revTPSS gives TiNbC2 (space group P4/mmm) an atomic volume of 10.7 Å^3/atom.

MACE-MPA-0 (machine-learned potential) gives Ag6Al5InO12 (space group P-31m) an atomic volume of 12.1 Å^3/atom.

r²SCAN gives Sn2Ge2SeTe3 (space group Cm) (-0.75% uniaxial strain along [001]) an atomic volume of 29.3 Å^3/atom.

LDA predicts that VSn2S6 (space group P-3m1) (at 1 GPa) has an atomic volume of 19.2 Å^3/atom.

LDA gives AlBN2 (space group P-4m2) (-3.6% biaxial strain in the (001) plane) an atomic volume of 7.5 Å^3/atom.

GGA-PBEsol predicts that Ge2HfSnO6 (space group P4/m) has an atomic volume of 12.5 Å^3/atom.

GGA-PBE gives ordered Ta0.5Nb0.5C (space group Cm) (-3% uniaxial strain along [100]) an atomic volume of 11.1 Å^3/atom.

PBE+D3 predicts that BiSb3SeTe5 (space group Cm) (-1.5% biaxial strain in the (100) plane) has an atomic volume of 32.2 Å^3/atom.

EAM (force field) gives L10 NiCu an atomic volume of 11.3 Å^3/atom.

PET-OMat-S (machine-learned potential) gives K5CuSe3 (space group P-62m) (+0.75% biaxial strain in the (0001) plane) an atomic volume of 36.9 Å^3/atom.

EAM (force field) gives FeCo9 (space group Amm2) (-3% uniaxial strain along [010]) an atomic volume of 11.0 Å^3/atom.

PBE+D3(BJ) predicts that SrSnSe3 (space group P63/mmc) has an atomic volume of 28.1 Å^3/atom.

LDA gives Ni5CuSe6 (space group R-3) an atomic volume of 14.6 Å^3/atom.

TPSS gives cubic CsPbBr3 an atomic volume of 43.6 Å^3/atom. Experimentally, it has a volume of 40.45 Å³/atom (diffraction).

rVV10 predicts that demicheleite-(Br) (BiSBr) has an atomic volume of 28.2 Å^3/atom. In experiments on it, the volume is 26.00 Å³/atom (diffraction).

CHGNet 0.3.0 (machine-learned potential) predicts that CuCdZn4O6 (space group R3) has an atomic volume of 13.0 Å^3/atom.

GGA-PBE predicts that B2 W0.5Mo0.5 (+1.5% biaxial strain in the (001) plane) has an atomic volume of 16.2 Å^3/atom.

GGA-PBEsol gives TiSnTe (space group P3m1) an atomic volume of 22.8 Å^3/atom.

CHGNet 0.3.0 (machine-learned potential) gives TiSi2O6 (space group C222) an atomic volume of 16.1 Å^3/atom.

PET-MAD-S 1.6 (machine-learned potential) predicts that CsRbH2 (space group R-3m) has an atomic volume of 29.3 Å^3/atom.

GGA-PBE predicts that GeTe (space group P63/mmc) has an atomic volume of 27.5 Å^3/atom. Experimentally, GeTe (Fm-3m) has a volume of 27.27 Å³/atom (diffraction).

GGA-PBEsol gives TaTi3Si4 (space group Pmmm) (-1.5% uniaxial strain along [100]) an atomic volume of 14.4 Å^3/atom.

GGA-PBE gives Li2TiMoO6 (space group Pmm2) an atomic volume of 12.6 Å^3/atom.

SevenNet-0 (machine-learned potential) gives MnFe2Ge (space group R-3m) (+1.5% biaxial strain in the (0001) plane) an atomic volume of 11.8 Å^3/atom.